[DFT-PBE] cubic YAg2 in Fd-3m (remark: without LO-TO splitting): maximum zone-center phonon frequency (no LO-TO splitting) = 222 cm-1
[DFT-PBEsol] 8H-ZnS in P63mc: cell volume per atom = 19 Å³/atom; vs measured: volume = 19.71 Å³/atom (8-layer polytype, diffraction)
[PET-OMAD-S (machine-learned potential)] orthorhombic ZrGeO4 in Cmmm, +1% uniaxial strain along [100]: cell volume per atom = 11 Å³/atom; vs measured: unstrained ZrGeO4 (I41/a): volume = 10.41 Å³/atom (diffraction)
[PET-OMat-S (machine-learned potential)] trigonal CaMn2SbBi in P3m1: cell volume per atom = 27 Å³/atom
[DFT-PBEsol] MgSO4 in Cmcm, +2.4% uniaxial strain along [010], other dimensions held: E_strained − E_unstrained = 2.041 meV atom⁻¹, axial stress under uniaxial loading (tensile positive) = 3.068 GPa
[HSE06@PBE] trigonal GeSi15 in P3m1, +1.2% shear strain between [0001] and [11-20]: theoretical smallest direct gap = 1.561 eV
[DFT-PBEsol] Ni3Cu3Sn2 in Pm: lattice parameter along the a axis = 5.271 Å, b lattice parameter = 4.248 Å, lattice constant c = 5.322 Å, density ρ = 9.615 g cm⁻³, mean nearest-neighbour distance = 2.540 Å, β (conventional cell) = 118.9 degrees
[rVV10] NiSi2 in Fm-3m: cell volume per atom = 14 Å³/atom; vs measured: volume = 13.17 Å³/atom (diffraction)